NpPd3 (P63/mmc): theory against experiment

Lattice constant a: calculated: DFT (PBEsol) 5.749 Å | expt.: 5.765 Å (polycrystal, 295 K, powder X-ray diffraction); 5.767 Å
Lattice constant c: calculated: DFT (PBEsol) 9.446 Å | expt.: 9.545 Å (polycrystal, 295 K, powder X-ray diffraction); 9.544 Å